Cd4SSe2Te (P-4m2) | r2SCAN meta-GGA | average volume per atom: 29 Å3/atom
rhombohedral Ca3SiO5 (R3m), -1.2% biaxial strain in the (10-10) plane | PET-OMAD-S+D3(BJ) (machine-learned potential) | average volume per atom: 13 Å3/atom; vs lab value: unstrained Ca3SiO5 (R3m): volume 13.10 Å³/atom (diffraction)
Cu2K2SSe (Amm2) | DFT (PBEsol) | average volume per atom: 28 Å3/atom
silver iodide (P-3m1) | rVV10 | average volume per atom: 33 Å3/atom; vs lab value: AgI (P6mm): volume 34.45 Å³/atom (diffraction)
AgK4O2RbTe (P4/mmm) | DFT (PBEsol) | average volume per atom: 30 Å3/atom
I4InNaRb2 (P2/m) | DFT-LDA | average volume per atom: 40 Å3/atom
Ga3AlP2N2 (Pm) | MACE-MPA-0 (machine-learned potential) | average volume per atom: 16 Å3/atom
KNaTe2Zn (I-4m2) | HSE06 hybrid DFT | average volume per atom: 32 Å3/atom
AgCl4Cu3 (I-42m) | DFT-LDA | average volume per atom: 19 Å3/atom
F2O6P2Te (P-3) | SevenNet-l3i5+D3(BJ) (machine-learned potential) | average volume per atom: 14 Å3/atom
CSn7 (P-43m) | HSE06 hybrid DFT | average volume per atom: 29 Å3/atom
Au2BaInZn2 (C2/m) | DFT (PBEsol) | average volume per atom: 22 Å3/atom
FeHf2LiO6 (R3) | Hartree-Fock | average volume per atom: 12 Å3/atom
CaScZn4 (Pmmm), -1% biaxial strain in the (001) plane | DFT (PBEsol) | average volume per atom: 18 Å3/atom
GaGeTa4 (I422) | PET-OMat-S (machine-learned potential) | average volume per atom: 17 Å3/atom
Ni3W (Pm-3m) | DFT (PBEsol) | average volume per atom: 12 Å3/atom